Calculated properties

According to LDA, Cu2HgSnS4 (space group I-42m) has a volume of 20.3 Å3/atom.

At the PBEsol level, bcc Sb shows a volume of 25.7 Å3/atom. Experimentally, Sb (R-3m) has a volume of 29.96 Å³/atom (4 K, diffraction).

According to GFN1-xTB (tight binding), Al2 As1 P1 (space group P3m1) has a volume of 21.4 Å3/atom.

According to r2SCAN+rVV10, Mo3 Se8 W1 (space group P-6m2) has a volume of 20.7 Å3/atom.

According to PET-OMat-S (machine-learned potential), Mo5 N8 W3 (space group Cm) (+0.5% strain applied along the [001] axis) has a volume of 10.2 Å3/atom.

According to PBE, Fe4O3F5 (space group Amm2) has a volume of 11.4 Å3/atom.

At the SevenNet-l3i5 (machine-learned potential) level, γ-Nb5Si3 shows a volume of 16.5 Å3/atom. Measurements on Nb5Si3 (I4/mcm) find a volume of 15.91 Å³/atom (diffraction).

According to PBEsol, Na2GeO3 (space group Cmc21) (at 10 GPa) has a volume of 12.3 Å3/atom. As measured, Na2GeO3 (Cmc21) at ambient pressure has a volume of 13.78 Å³/atom (diffraction).